Within r2SCAN+U, Be2CoCuO4 in I-4, tetragonal (remark: without scattering by spins) is found to have a BTE-calculated LTC along the a axis at 300 K using r2SCAN+U of 12.17 W m⁻¹ K⁻¹, a b-axis κ_L at 300 K from the phonon BTE with r2SCAN+U of 12.17 W m⁻¹ K⁻¹, a c-axis lattice thermal conductivity at 300 K from the Boltzmann transport equation with r2SCAN+U of 10.90 W m⁻¹ K⁻¹, a largest eigenvalue of κ_lat (r2SCAN+U, phonon BTE, T = 300 K) of 12.17 W m⁻¹ K⁻¹ and a r2SCAN+U BTE mean phonon thermal conductivity at 300 K neglecting phonon-isotope scattering of 11.83 W m⁻¹ K⁻¹.
Within r2SCAN+U, Mo3O8Zn2 in P6_3mc, hexagonal is found to have a BTE-calculated LTC along the a axis at 300 K using r2SCAN+U of 11.36 W m⁻¹ K⁻¹, a b-axis κ_L at 300 K from the phonon BTE with r2SCAN+U of 11.36 W m⁻¹ K⁻¹, a c-axis lattice thermal conductivity at 300 K from the Boltzmann transport equation with r2SCAN+U of 7.12 W m⁻¹ K⁻¹, a largest eigenvalue of κ_lat (r2SCAN+U, phonon BTE, T = 300 K) of 11.36 W m⁻¹ K⁻¹, a mean free path at which the normalized cumulative κ_ph reaches 0.5 at 300 K in r²SCAN+U BTE calculations of 72.6 nm and a r2SCAN+U BTE mean phonon thermal conductivity at 300 K neglecting phonon-isotope scattering of 10.17 W m⁻¹ K⁻¹.
dimolybdenum trioxide (Mo2O3) in Pbcn, orthorhombic was studied in r2SCAN+U (remark: without scattering by spins), where its BTE-calculated LTC along the a axis at 300 K using r2SCAN+U equals 23.54 W m⁻¹ K⁻¹, its b-axis κ_L at 300 K from the phonon BTE with r2SCAN+U equals 23.45 W m⁻¹ K⁻¹, its c-axis lattice thermal conductivity at 300 K from the Boltzmann transport equation with r2SCAN+U equals 26.99 W m⁻¹ K⁻¹, its largest eigenvalue of κ_lat (r2SCAN+U, phonon BTE, T = 300 K) equals 26.99 W m⁻¹ K⁻¹ and its r2SCAN+U BTE mean phonon thermal conductivity at 300 K neglecting phonon-isotope scattering equals 26.05 W m⁻¹ K⁻¹.
MoO3Sm in Cmcm, orthorhombic was studied in r2SCAN+U (remark: without scattering by spins), where its BTE-calculated LTC along the a axis at 300 K using r2SCAN+U equals 14.70 W m⁻¹ K⁻¹, its b-axis κ_L at 300 K from the phonon BTE with r2SCAN+U equals 10.57 W m⁻¹ K⁻¹, its c-axis lattice thermal conductivity at 300 K from the Boltzmann transport equation with r2SCAN+U equals 11.92 W m⁻¹ K⁻¹, its largest eigenvalue of κ_lat (r2SCAN+U, phonon BTE, T = 300 K) equals 14.70 W m⁻¹ K⁻¹ and its r2SCAN+U BTE mean phonon thermal conductivity at 300 K neglecting phonon-isotope scattering equals 12.89 W m⁻¹ K⁻¹.
Experimentally, SrMoO4 (I41/a) has a thermal conductivity of 4.2 W/(m K) (in the basal plane, 300 K). Experimentally, SrMoO4 (tetragonal, I41/a) has a thermal conductivity of 4.2 W/(m K) (single crystal, along c, 300 K). Within r2SCAN+U, strontium molybdate(VI) (SrMoO4) in P2_1/c, monoclinic is found to have a BTE-calculated LTC along the a axis at 300 K using r2SCAN+U of 0.72 W m⁻¹ K⁻¹, a b-axis κ_L at 300 K from the phonon BTE with r2SCAN+U of 1.04 W m⁻¹ K⁻¹, a c-axis lattice thermal conductivity at 300 K from the Boltzmann transport equation with r2SCAN+U of 0.87 W m⁻¹ K⁻¹, a largest eigenvalue of κ_lat (r2SCAN+U, phonon BTE, T = 300 K) of 1.04 W m⁻¹ K⁻¹, a mean free path at which the normalized cumulative κ_ph reaches 0.5 at 300 K in r²SCAN+U BTE calculations of 3.1 nm and a r2SCAN+U BTE mean phonon thermal conductivity at 300 K neglecting phonon-isotope scattering of 0.87 W m⁻¹ K⁻¹.
FO2W in C2/c, monoclinic was studied in r2SCAN+U (remark: without scattering by spins), where its BTE-calculated LTC along the a axis at 300 K using r2SCAN+U equals 10.90 W m⁻¹ K⁻¹, its b-axis κ_L at 300 K from the phonon BTE with r2SCAN+U equals 12.57 W m⁻¹ K⁻¹, its c-axis lattice thermal conductivity at 300 K from the Boltzmann transport equation with r2SCAN+U equals 12.89 W m⁻¹ K⁻¹, its largest eigenvalue of κ_lat (r2SCAN+U, phonon BTE, T = 300 K) equals 12.89 W m⁻¹ K⁻¹ and its r2SCAN+U BTE mean phonon thermal conductivity at 300 K neglecting phonon-isotope scattering equals 11.88 W m⁻¹ K⁻¹.
Na4NiO6Ru in C2, monoclinic was studied in r2SCAN+U (remark: without scattering by spins), where its BTE-calculated LTC along the a axis at 300 K using r2SCAN+U equals 4.42 W m⁻¹ K⁻¹, its b-axis κ_L at 300 K from the phonon BTE with r2SCAN+U equals 3.53 W m⁻¹ K⁻¹, its c-axis lattice thermal conductivity at 300 K from the Boltzmann transport equation with r2SCAN+U equals 3.25 W m⁻¹ K⁻¹, its largest eigenvalue of κ_lat (r2SCAN+U, phonon BTE, T = 300 K) equals 4.49 W m⁻¹ K⁻¹ and its r2SCAN+U BTE mean phonon thermal conductivity at 300 K neglecting phonon-isotope scattering equals 3.76 W m⁻¹ K⁻¹.
TiTaVO6 in Pc was studied in r2SCAN+U (remark: without scattering by spins), where its BTE-calculated LTC along the a axis at 300 K using r2SCAN+U equals 5.16 W m⁻¹ K⁻¹, its b-axis κ_L at 300 K from the phonon BTE with r2SCAN+U equals 4.25 W m⁻¹ K⁻¹, its c-axis lattice thermal conductivity at 300 K from the Boltzmann transport equation with r2SCAN+U equals 3.43 W m⁻¹ K⁻¹, its largest eigenvalue of κ_lat (r2SCAN+U, phonon BTE, T = 300 K) equals 5.26 W m⁻¹ K⁻¹ and its r2SCAN+U BTE mean phonon thermal conductivity at 300 K neglecting phonon-isotope scattering equals 4.31 W m⁻¹ K⁻¹.
Experiment gives CuO (C2/c) a thermal conductivity of 17.7 W/(m K) (ceramic, 311 K, bulk density 6.76 g/cm3). monoclinic copper monoxide was studied in r2SCAN+U (remark: without scattering by spins), where its BTE-calculated LTC along the a axis at 300 K using r2SCAN+U equals 67.54 W m⁻¹ K⁻¹, its b-axis κ_L at 300 K from the phonon BTE with r2SCAN+U equals 44.58 W m⁻¹ K⁻¹, its c-axis lattice thermal conductivity at 300 K from the Boltzmann transport equation with r2SCAN+U equals 34.21 W m⁻¹ K⁻¹, its largest eigenvalue of κ_lat (r2SCAN+U, phonon BTE, T = 300 K) equals 68.95 W m⁻¹ K⁻¹ and its r2SCAN+U BTE mean phonon thermal conductivity at 300 K neglecting phonon-isotope scattering equals 49.79 W m⁻¹ K⁻¹.
BiMnO4Pb in Pc, monoclinic was studied in r2SCAN+U (remark: without scattering by spins), where its BTE-calculated LTC along the a axis at 300 K using r2SCAN+U equals 1.05 W m⁻¹ K⁻¹, its b-axis κ_L at 300 K from the phonon BTE with r2SCAN+U equals 0.58 W m⁻¹ K⁻¹, its c-axis lattice thermal conductivity at 300 K from the Boltzmann transport equation with r2SCAN+U equals 0.64 W m⁻¹ K⁻¹, its largest eigenvalue of κ_lat (r2SCAN+U, phonon BTE, T = 300 K) equals 1.06 W m⁻¹ K⁻¹ and its r2SCAN+U BTE mean phonon thermal conductivity at 300 K neglecting phonon-isotope scattering equals 0.76 W m⁻¹ K⁻¹.
Within r2SCAN+U+rVV10, Ca5Cl12Mn in C2/m, monoclinic (remark: without scattering by spins) is found to have a BTE-calculated LTC along the a axis at 300 K using r2SCAN+U of 3.51 W m⁻¹ K⁻¹, a b-axis κ_L at 300 K from the phonon BTE with r2SCAN+U of 3.48 W m⁻¹ K⁻¹, a c-axis lattice thermal conductivity at 300 K from the Boltzmann transport equation with r2SCAN+U of 0.72 W m⁻¹ K⁻¹, a r2SCAN+U BTE mean phonon thermal conductivity at 300 K neglecting phonon-isotope scattering of 2.55 W m⁻¹ K⁻¹ and a largest eigenvalue of κ_lat (r2SCAN+U, phonon BTE, T = 300 K) of 3.51 W m⁻¹ K⁻¹.
Within r2SCAN+U, O6Pt2Ti in P2_12_12, orthorhombic is found to have a BTE-calculated LTC along the a axis at 300 K using r2SCAN+U of 19.38 W m⁻¹ K⁻¹, a b-axis κ_L at 300 K from the phonon BTE with r2SCAN+U of 19.37 W m⁻¹ K⁻¹, a c-axis lattice thermal conductivity at 300 K from the Boltzmann transport equation with r2SCAN+U of 17.59 W m⁻¹ K⁻¹, a largest eigenvalue of κ_lat (r2SCAN+U, phonon BTE, T = 300 K) of 19.38 W m⁻¹ K⁻¹, a mean free path at which the normalized cumulative κ_ph reaches 0.5 at 300 K in r²SCAN+U BTE calculations of 85.1 nm and a r2SCAN+U BTE mean phonon thermal conductivity at 300 K neglecting phonon-isotope scattering of 18.95 W m⁻¹ K⁻¹.
Within r2SCAN+U, Ca2O8W3 in Cm, monoclinic is found to have a BTE-calculated LTC along the a axis at 300 K using r2SCAN+U of 7.34 W m⁻¹ K⁻¹, a b-axis κ_L at 300 K from the phonon BTE with r2SCAN+U of 11.14 W m⁻¹ K⁻¹, a c-axis lattice thermal conductivity at 300 K from the Boltzmann transport equation with r2SCAN+U of 13.36 W m⁻¹ K⁻¹, a largest eigenvalue of κ_lat (r2SCAN+U, phonon BTE, T = 300 K) of 13.50 W m⁻¹ K⁻¹, a mean free path at which the normalized cumulative κ_ph reaches 0.5 at 300 K in r²SCAN+U BTE calculations of 70.2 nm and a r2SCAN+U BTE mean phonon thermal conductivity at 300 K neglecting phonon-isotope scattering of 10.69 W m⁻¹ K⁻¹.
Within r2SCAN+U, Mg4MnO5 in R-3m (remark: without scattering by spins) is found to have a BTE-calculated LTC along the a axis at 300 K using r2SCAN+U of 16.76 W m⁻¹ K⁻¹, a b-axis κ_L at 300 K from the phonon BTE with r2SCAN+U of 16.76 W m⁻¹ K⁻¹, a c-axis lattice thermal conductivity at 300 K from the Boltzmann transport equation with r2SCAN+U of 9.02 W m⁻¹ K⁻¹, a largest eigenvalue of κ_lat (r2SCAN+U, phonon BTE, T = 300 K) of 16.76 W m⁻¹ K⁻¹ and a r2SCAN+U BTE mean phonon thermal conductivity at 300 K neglecting phonon-isotope scattering of 14.94 W m⁻¹ K⁻¹.
Ni5O8 in R-3m, rhombohedral was studied in r2SCAN+U (remark: without scattering by spins), where its BTE-calculated LTC along the a axis at 300 K using r2SCAN+U equals 38.62 W m⁻¹ K⁻¹, its b-axis κ_L at 300 K from the phonon BTE with r2SCAN+U equals 38.62 W m⁻¹ K⁻¹, its c-axis lattice thermal conductivity at 300 K from the Boltzmann transport equation with r2SCAN+U equals 12.83 W m⁻¹ K⁻¹, its largest eigenvalue of κ_lat (r2SCAN+U, phonon BTE, T = 300 K) equals 38.62 W m⁻¹ K⁻¹ and its r2SCAN+U BTE mean phonon thermal conductivity at 300 K neglecting phonon-isotope scattering equals 31.13 W m⁻¹ K⁻¹.
NiAu2GeO4 in P2/m was studied in r2SCAN+U (remark: without scattering by spins), where its BTE-calculated LTC along the a axis at 300 K using r2SCAN+U equals 14.72 W m⁻¹ K⁻¹, its b-axis κ_L at 300 K from the phonon BTE with r2SCAN+U equals 18.87 W m⁻¹ K⁻¹, its c-axis lattice thermal conductivity at 300 K from the Boltzmann transport equation with r2SCAN+U equals 22.94 W m⁻¹ K⁻¹, its largest eigenvalue of κ_lat (r2SCAN+U, phonon BTE, T = 300 K) equals 23.90 W m⁻¹ K⁻¹ and its r2SCAN+U BTE mean phonon thermal conductivity at 300 K neglecting phonon-isotope scattering equals 19.45 W m⁻¹ K⁻¹.
Ni4O5Zn in C2/m, monoclinic was studied in r2SCAN+U (remark: without scattering by spins), where its BTE-calculated LTC along the a axis at 300 K using r2SCAN+U equals 18.64 W m⁻¹ K⁻¹, its b-axis κ_L at 300 K from the phonon BTE with r2SCAN+U equals 22.77 W m⁻¹ K⁻¹, its c-axis lattice thermal conductivity at 300 K from the Boltzmann transport equation with r2SCAN+U equals 18.81 W m⁻¹ K⁻¹, its largest eigenvalue of κ_lat (r2SCAN+U, phonon BTE, T = 300 K) equals 22.77 W m⁻¹ K⁻¹ and its r2SCAN+U BTE mean phonon thermal conductivity at 300 K neglecting phonon-isotope scattering equals 19.74 W m⁻¹ K⁻¹.
Within r2SCAN+U, monoclinic tungsten(IV) oxide in P2_1/c, monoclinic (remark: without scattering by spins) is found to have a BTE-calculated LTC along the a axis at 300 K using r2SCAN+U of 14.27 W m⁻¹ K⁻¹, a b-axis κ_L at 300 K from the phonon BTE with r2SCAN+U of 25.39 W m⁻¹ K⁻¹, a c-axis lattice thermal conductivity at 300 K from the Boltzmann transport equation with r2SCAN+U of 22.74 W m⁻¹ K⁻¹, a largest eigenvalue of κ_lat (r2SCAN+U, phonon BTE, T = 300 K) of 25.39 W m⁻¹ K⁻¹ and a r2SCAN+U BTE mean phonon thermal conductivity at 300 K neglecting phonon-isotope scattering of 21.59 W m⁻¹ K⁻¹.
Within r2SCAN+U, MgNiO2 in P4_2/mmc, tetragonal (remark: without scattering by spins) is found to have a BTE-calculated LTC along the a axis at 300 K using r2SCAN+U of 39.12 W m⁻¹ K⁻¹, a b-axis κ_L at 300 K from the phonon BTE with r2SCAN+U of 39.12 W m⁻¹ K⁻¹, a c-axis lattice thermal conductivity at 300 K from the Boltzmann transport equation with r2SCAN+U of 39.84 W m⁻¹ K⁻¹, a largest eigenvalue of κ_lat (r2SCAN+U, phonon BTE, T = 300 K) of 39.84 W m⁻¹ K⁻¹ and a r2SCAN+U BTE mean phonon thermal conductivity at 300 K neglecting phonon-isotope scattering of 40.42 W m⁻¹ K⁻¹.
paramelaconite (Cu4O3) was studied in r2SCAN+U (remark: without scattering by spins), where its BTE-calculated LTC along the a axis at 300 K using r2SCAN+U equals 16.98 W m⁻¹ K⁻¹, its b-axis κ_L at 300 K from the phonon BTE with r2SCAN+U equals 16.98 W m⁻¹ K⁻¹, its c-axis lattice thermal conductivity at 300 K from the Boltzmann transport equation with r2SCAN+U equals 12.51 W m⁻¹ K⁻¹, its largest eigenvalue of κ_lat (r2SCAN+U, phonon BTE, T = 300 K) equals 16.98 W m⁻¹ K⁻¹ and its r2SCAN+U BTE mean phonon thermal conductivity at 300 K neglecting phonon-isotope scattering equals 15.98 W m⁻¹ K⁻¹.
Within r2SCAN+U, ferric niobate (FeNbO4) in C2/m, monoclinic (remark: without scattering by spins) is found to have a BTE-calculated LTC along the a axis at 300 K using r2SCAN+U of 7.87 W m⁻¹ K⁻¹, a b-axis κ_L at 300 K from the phonon BTE with r2SCAN+U of 11.22 W m⁻¹ K⁻¹, a c-axis lattice thermal conductivity at 300 K from the Boltzmann transport equation with r2SCAN+U of 7.10 W m⁻¹ K⁻¹, a largest eigenvalue of κ_lat (r2SCAN+U, phonon BTE, T = 300 K) of 11.22 W m⁻¹ K⁻¹ and a r2SCAN+U BTE mean phonon thermal conductivity at 300 K neglecting phonon-isotope scattering of 8.78 W m⁻¹ K⁻¹.
manganese(II) aluminate (MnAl2O4) in P4_122, tetragonal was studied in r2SCAN+U (remark: without scattering by spins), where its BTE-calculated LTC along the a axis at 300 K using r2SCAN+U equals 16.65 W m⁻¹ K⁻¹, its b-axis κ_L at 300 K from the phonon BTE with r2SCAN+U equals 16.65 W m⁻¹ K⁻¹, its c-axis lattice thermal conductivity at 300 K from the Boltzmann transport equation with r2SCAN+U equals 18.08 W m⁻¹ K⁻¹, its largest eigenvalue of κ_lat (r2SCAN+U, phonon BTE, T = 300 K) equals 18.08 W m⁻¹ K⁻¹ and its r2SCAN+U BTE mean phonon thermal conductivity at 300 K neglecting phonon-isotope scattering equals 17.14 W m⁻¹ K⁻¹.
MnPdPt2O6 in R3 was studied in r2SCAN+U (remark: without scattering by spins), where its BTE-calculated LTC along the a axis at 300 K using r2SCAN+U equals 17.45 W m⁻¹ K⁻¹, its b-axis κ_L at 300 K from the phonon BTE with r2SCAN+U equals 17.45 W m⁻¹ K⁻¹, its c-axis lattice thermal conductivity at 300 K from the Boltzmann transport equation with r2SCAN+U equals 9.60 W m⁻¹ K⁻¹, its largest eigenvalue of κ_lat (r2SCAN+U, phonon BTE, T = 300 K) equals 17.45 W m⁻¹ K⁻¹ and its r2SCAN+U BTE mean phonon thermal conductivity at 300 K neglecting phonon-isotope scattering equals 14.97 W m⁻¹ K⁻¹.
Within r2SCAN+U, Sr7Mn4O13 in P21/c (remark: without scattering by spins) is found to have a BTE-calculated LTC along the a axis at 300 K using r2SCAN+U of 2.27 W m⁻¹ K⁻¹, a b-axis κ_L at 300 K from the phonon BTE with r2SCAN+U of 1.79 W m⁻¹ K⁻¹, a c-axis lattice thermal conductivity at 300 K from the Boltzmann transport equation with r2SCAN+U of 2.13 W m⁻¹ K⁻¹, a largest eigenvalue of κ_lat (r2SCAN+U, phonon BTE, T = 300 K) of 2.39 W m⁻¹ K⁻¹ and a r2SCAN+U BTE mean phonon thermal conductivity at 300 K neglecting phonon-isotope scattering of 2.06 W m⁻¹ K⁻¹.